First-principles data

HSE06@PBE run on Al4PAs3 (No. 156) finished: computed band gap = 2.3 eV
HSEsol run on cubic CaTiO3 (Pm-3m) finished: computed band gap = 3.3 eV [experiment: CaTiO3 (orthorhombic, Pnma): band gap 3.6 eV]
MS2 run on Bi2O3 (P-421c) (remark: doubtful: it includes the strain energy of another functional's geometry) finished: structural energy difference relative to the P21/c form = 18.48 meV/atom
PW91 run on NbTaLi2O6 (No. 12) (remark: doubtful: it includes the strain energy of another functional's geometry) finished: E − E(C2 ordering) = -0.723 meV/atom
DFT (r2SCAN) run on MoWO6, isolated sheet, +0.75% in-plane biaxial strain (remark: doubtful) finished: electron affinity = 8.0 eV
MACE-MPA-0 (machine-learned potential) run on GeC (No. 156), -3% isotropic strain within the (0001) plane finished: strain energy E_s = 29.75 meV/atom, mean in-plane normal stress in the tension-positive convention = -13.09 GPa
GW (G₀W₀@PBE) run on SiO2 (No. 141) finished: computed E_g^dir = 9.802 eV [experiment: SiO2 (P42/mnm): optical gap 8.75 eV (single crystal, 290 K, optical absorption threshold)]
PBEsol+D3(BJ) run on Ga4Te2SeS (No. 156), +1.2% isotropic strain within the (0001) plane finished: mean atomic volume = 25 A^3/atom
DFT (PBE) run on Sc5InN6 (C2/m) finished: CBM effective mass = 0.42 m_e
PET-MAD-S 1.6 (machine-learned potential) run on BiAlPd6 (No. 123), uniaxial strain ∥ [001]: -1.5% finished: mean atomic volume = 16 A^3/atom
DFT (r2SCAN) run on ZnCdTe2 (No. 156) finished: lowest zone-center optical phonon frequency (negative if imaginary) = 34.59 cm-1
DFT (PBEsol) run on WZrO4 (P4/mmm) finished: mean atomic volume = 10 A^3/atom
DFT (r2SCAN) run on Cs4K2Fe2O5 (P42/mnm) finished: net magnetization = 0.0 μB per atom
DFT (PBEsol) run on TaVW2 (Pmmm), on the lattice of TaTiW2 finished: electronic density of states near the Fermi level (within about 0.2 eV) = 0.921 states/eV per atom, mean carrier speed at the Fermi energy = 4.938 10⁵ m/s
SCAN run on Na4Br3Cl (Pm-3m), +2% biaxial strain in the (001) plane finished: CBM effective mass = 0.35 m_e
DFT (PBE) run on Sr2TaSnO6 (Fm-3m) finished: formation energy per atom = -2.5 eV atom⁻¹